First-principles data

monoclinic RaCoCrO$_{4}$ (space group Cc)
functional: r2SCAN
maximum magnetic moment on an individual atom: 2.32 μ_B
μ$_{0M}$: 0.10 T
magnetic energy difference ΔE = E$_{other}$ − E$_{FM}$ (lowest-energy other order): -104.8 meV per magnetic atom

monoclinic TlCrCl$_{3}$ (space group Cc)
functional: r2SCAN+U
maximum magnetic moment on an individual atom: 3.44 μ_B
μ$_{0M}$: 0.00 T
magnetic energy difference ΔE = E$_{other}$ − E$_{FM}$ (lowest-energy other order): -13 meV per magnetic atom

monoclinic TlFeCl$_{4}$ (space group Cm)
functional: r2SCAN+U+rVV10
maximum magnetic moment on an individual atom: 3.96 μ_B
μ$_{0M}$: 0.00 T
magnetic energy difference ΔE = E$_{other}$ − E$_{FM}$ (lowest-energy other order): -135 meV per magnetic atom

tetragonal MnNi$_{4}$RuPt$_{2}$ (space group I4/mmm)
functional: r2SCAN
maximum magnetic moment on an individual atom: 3.85 μ_B
μ$_{0M}$: 1.13 T
magnitude of the spin polarization at the Fermi level: 41 %
magnetic energy difference ΔE = E$_{other}$ − E$_{FM}$ (lowest-energy other order): 48 meV per magnetic atom

orthorhombic Li$_{2}$VCl$_{4}$ (space group Cmmm)
functional: r2SCAN
maximum magnetic moment on an individual atom: 2.45 μ_B
μ$_{0M}$: 0.00 T
magnetic energy difference ΔE = E$_{other}$ − E$_{FM}$ (lowest-energy other order): -23 meV per magnetic atom

orthorhombic Mn$_{3}$Fe$_{2}$O$_{2}$F$_{8}$ (space group Pnnm)
functional: r2SCAN+U
maximum magnetic moment on an individual atom: 4.25 μ_B
μ$_{0M}$: 0.00 T
magnetic energy difference ΔE = E$_{other}$ − E$_{FM}$ (lowest-energy other order): -103 meV per magnetic atom

orthorhombic K$_{2}$CrO$_{3}$ (space group Cmcm)
functional: r2SCAN+U
maximum magnetic moment on an individual atom: 1.41 μ_B
μ$_{0M}$: 0.00 T
magnetic energy difference ΔE = E$_{other}$ − E$_{FM}$ (lowest-energy other order): -92 meV per magnetic atom

K4Cu4Fe3S8 (space group I222)
functional: r2SCAN
maximum magnetic moment on an individual atom: 3.36 μ_B
μ$_{0M}$: 0.12 T
magnetic energy difference ΔE = E$_{other}$ − E$_{FM}$ (lowest-energy other order): -150 meV per magnetic atom

orthorhombic CuMnTe$_{2}$ (space group Pna2$_{1}$)
functional: r2SCAN
maximum magnetic moment on an individual atom: 4.20 μ_B
μ$_{0M}$: 0.42 T
magnitude of the spin polarization at the Fermi level: 100 %
magnetic energy difference ΔE = E$_{other}$ − E$_{FM}$ (lowest-energy other order): 57.4 meV per magnetic atom

hexagonal HgTiI$_{3}$ (space group P$\bar{6}$c2)
functional: r2SCAN+rVV10
maximum magnetic moment on an individual atom: 0.77 μ_B
μ$_{0M}$: 0.00 T

cubic Co$_{3}$PtH (space group Pm$\bar{3}$m)
functional: PBEsol
maximum magnetic moment on an individual atom: 1.43 μ_B
μ$_{0M}$: 1.17 T
magnitude of the spin polarization at the Fermi level: 55 %
magnetic energy difference ΔE = E$_{other}$ − E$_{FM}$ (lowest-energy other order): 100 meV per magnetic atom

FeHPO4 (space group P21)
functional: r2SCAN+U+rVV10
maximum magnetic moment on an individual atom: 3.37 μ_B
μ$_{0M}$: 0.00 T
magnetic energy difference ΔE = E$_{other}$ − E$_{FM}$ (lowest-energy other order): -10 meV per magnetic atom

K3Mn4F13 (space group I4/mmm)
functional: r2SCAN
maximum magnetic moment on an individual atom: 4.11 μ_B
μ$_{0M}$: 0.00 T
magnetic energy difference ΔE = E$_{other}$ − E$_{FM}$ (lowest-energy other order): -20 meV per magnetic atom

tetragonal LiFe$_{6}$PdN$_{2}$ (space group P4$_{2}$/mmc)
functional: r2SCAN
maximum magnetic moment on an individual atom: 3.06 μ_B
μ$_{0M}$: 1.78 T
magnitude of the spin polarization at the Fermi level: 71 %
magnetic energy difference ΔE = E$_{other}$ − E$_{FM}$ (lowest-energy other order): 47.5 meV per magnetic atom

U3TiSb5 (space group P63/mcm)
functional: r2SCAN+rVV10
maximum magnetic moment on an individual atom: 2.49 μ_B
μ$_{0M}$: 0.42 T
magnitude of the spin polarization at the Fermi level: 50 %
magnetic energy difference ΔE = E$_{other}$ − E$_{FM}$ (lowest-energy other order): 7 meV per magnetic atom

orthorhombic Cs$_{2}$CoBr$_{4}$ (space group Pnma)
functional: r2SCAN+U+rVV10
maximum magnetic moment on an individual atom: 2.58 μ_B
μ$_{0M}$: 0.00 T
magnetic energy difference ΔE = E$_{other}$ − E$_{FM}$ (lowest-energy other order): -1 meV per magnetic atom

orthorhombic Cr$_{3}$ReO$_{6}$F$_{2}$ (space group Cmmm)
functional: r2SCAN
maximum magnetic moment on an individual atom: 2.42 μ_B
μ$_{0M}$: 0.00 T
magnetic energy difference ΔE = E$_{other}$ − E$_{FM}$ (lowest-energy other order): -36 meV per magnetic atom

monoclinic Ra$_{2}$FeO$_{4}$ (space group C2/m)
functional: r2SCAN
maximum magnetic moment on an individual atom: 2.84 μ_B
μ$_{0M}$: 0.00 T
magnetic energy difference ΔE = E$_{other}$ − E$_{FM}$ (lowest-energy other order): -13 meV per magnetic atom

tetragonal KNi$_{2}$S$_{2}$ (space group I4/mmm)
functional: r2SCAN
remark: the magnetic order is undecided
maximum magnetic moment on an individual atom: 1.10 μ_B
μ$_{0M}$: 0.36 T
magnitude of the spin polarization at the Fermi level: 39 %
magnetic energy difference ΔE = E$_{other}$ − E$_{FM}$ (lowest-energy other order): 1 meV per magnetic atom

monoclinic Na$_{3}$CoFeO$_{4}$ (space group C2)
functional: r2SCAN
maximum magnetic moment on an individual atom: 3.51 μ_B
μ$_{0M}$: 0.00 T
magnetic energy difference ΔE = E$_{other}$ − E$_{FM}$ (lowest-energy other order): -118.2 meV per magnetic atom

monoclinic Rb$_{3}$MnO$_{3}$ (space group C2/m)
functional: r2SCAN
maximum magnetic moment on an individual atom: 2.93 μ_B
μ$_{0M}$: 0.00 T
magnetic energy difference ΔE = E$_{other}$ − E$_{FM}$ (lowest-energy other order): -95 meV per magnetic atom

F8 Mg1 Mn2 Ni1 (space group P2, no. 3)
functional: PBE
maximum magnetic moment on an individual atom: 4.15 μ_B
μ$_{0M}$: 0.63 T
magnetic energy difference ΔE = E$_{other}$ − E$_{FM}$ (lowest-energy other order): -60 meV per magnetic atom

rhombohedral Li$_{2}$MgMn$_{3}$O$_{8}$ (space group R$\bar{3}$m)
functional: r2SCAN
maximum magnetic moment on an individual atom: 2.54 μ_B
μ$_{0M}$: 0.00 T
magnetic energy difference ΔE = E$_{other}$ − E$_{FM}$ (lowest-energy other order): -0.7 meV per magnetic atom
experimental value: Li2MgMn3O8 (P4332): net moment 0.643 μB/atom (roughly, at 1.8 K, by magnetisation measurements, on a polycrystal); Li2MgMn3O8 (cation-ordered cubic spinel, P4332): ordered moment 3 μB (powder, for Mn, 1.8 K, SQUID magnetisation isotherm up to 7 T)

cubic Ba$_{2}$CeWO$_{6}$ (space group Fm$\bar{3}$m)
functional: r2SCAN
maximum magnetic moment on an individual atom: 0.79 μ_B
μ$_{0M}$: 0.15 T
magnetic energy difference ΔE = E$_{other}$ − E$_{FM}$ (lowest-energy other order): 10 meV per magnetic atom